orthorhombic BaPtGaSnGe (#39) | PET-OMAD-S (machine-learned potential) | mean atomic volume: 22.9 Å³/atom
monoclinic Mg$_3$Zn$_5$O$_8$ (#6) | r²SCAN | unit-cell parameter a: 5.582 Å | lattice parameter b: 3.225 Å | c: 10.68 Å | volumetric mass density: 4.628 g/cm^3 | average nearest-neighbor distance ⟨d$_{NN}$⟩: 1.969 Å | cell angle beta (conventional cell): 100.1 °
orthorhombic Cd$_4$SSe$_3$ (#38), neutral native selenium interstitial, 32-atom cell, from the pure elements | HSE06 (remark: doubtful: it includes the strain energy of another functional's geometry) | formation energy E$_f$: 1.57 eV
TaRu3 (R-3m), (0001) surface, 21.9 Å film | HSE06 | electron work function: 4.54 eV
orthorhombic FeGeOSe (#29), two-dimensional crystal, 2 layers | r2SCAN+rVV10 (remark: not the ground state; doubtful: the cells may differ in a second way, such as a distortion that only some of them made, so their differences needn't come from the stated change) | average nearest-neighbor distance ⟨d$_{NN}$⟩: 2.099 Å | thickness excluding van der Waals radii: 14.15 Å | average layer-to-layer distance: 8.744 Å
cubic RbKNaSb (#216), (110) slab, 8.6 Å film | HISS | electron affinity: 1.61 eV
tetragonal Mg$_2$NiAg (#123), zinc-for-silver substitution, 1 in 8 | LDA | DOS near E$_F$ (about ±0.4 eV): 0.418 states/eV per atom
rock-salt zinc monoxide | PBEsol | calculated widest band gap in the vicinity of the Fermi level: 0.889 eV | calculated occupied-unoccupied gap: 0.889 eV; vs measured: ZnO (phase not stated): band gap = 3.4 eV (bulk, experimental value)
CuPtSb (F-43m) | r2SCAN+SOC | DOS near E$_F$ (about ±0.4 eV): 0.465 states/eV per atom
VMo4Si3 (I4/mcm), (101) surface, 8.6 Å film | PBEsol | calculated band gap: 0.00 eV
orthorhombic CsCNSe (#62), (100) slab, 8.1 Å film | HSEsol | calculated lowest direct bandgap: 4.709 eV
Au2Ag3In2 (C2/m) | PBEsol | DOS near E$_F$ (about ±0.2 eV): 0.272 states/eV per atom
cubic InNiGe (#216), (110) slab, 4.2 Å film | HSE06 (remark: doubtful: it includes the strain energy of another functional's geometry) | surface energy σ: 0.95 J/m²
ReCr2O6 (P42/mnm), (100) surface, 9.0 Å film | HISS (remark: doubtful: the cells may be in different spin or electronic states, so their differences needn't come from the stated change) | electron affinity: 6.30 eV
tetragonal ZnMnAsO (#99), neutral native arsenic interstitial, 32-atom cell | EV93 | degree of spin polarisation around E$_F$: 14.94 % | total magnetic moment per cell: 0.896 μB | maximum local spin moment: 4.204 μB
monoclinic potassium manganese trichloride (KMnCl$_3$) (#11) | PBEsol (remark: not the ground state) | lowest optical phonon frequency at Γ (imaginary shown as negative): 42.18 cm⁻¹
Hf4ZrS5Se5 (P3m1), Te substituting for S (site 2 of 5), 1 in 15 | r2SCAN+D3(BJ) | unit-cell parameter a: 3.708 Å | c: 30.52 Å | average distance from the dopant site to its 3 nearest neighbors: 2.883 Å | lattice volume change on a per-atom basis: 1.652 %
Ga8N3As4Sb (P3m1) | PET-MAD-S 1.6 (machine-learned potential) | E$_f$: -0.11 eV per atom
Sr2ZrAlO6 (I4/mmm), S substituting for O, 1 in 18 | PBEsol | DOS near E$_F$ (about ±0.4 eV): 0.478 states/eV per atom
Sr2TlInI6 (R3), neutral Sr vacancy (site 1 of 2), 30-atom cell, from the pure elements | LDA (remark: doubtful: it includes the strain energy of another functional's geometry) | formation energy E$_f$: 4.94 eV
luzonite Cu$_3$AsS$_4$, cadmium-for-arsenic substitution, 1 in 4 | optB88-vdW (remark: doubtful: it includes the strain energy of another functional's geometry) | ΔE$_{sub}$: -0.76 eV
monoclinic Mg$_2$Cd$_2$Se$_3$Te (#8), neutral native cadmium interstitial, 32-atom cell, from the pure elements | HSE06 | formation energy E$_f$: 2.51 eV
tetragonal SrZn$_2$P$_2$ (#139), (101) slab, 11.2 Å film | PBEsol | ionization potential (IP): 4.73 eV; vs measured: SrZn2P2 (P-3m1): ionisation energy = 5 eV (powder, photoelectron yield spectroscopy)
orthorhombic Sc$_3$BiTe$_2$ (#71) | optB86b-vdW | DOS near E$_F$ (about ±0.2 eV): 0.676 states/eV per atom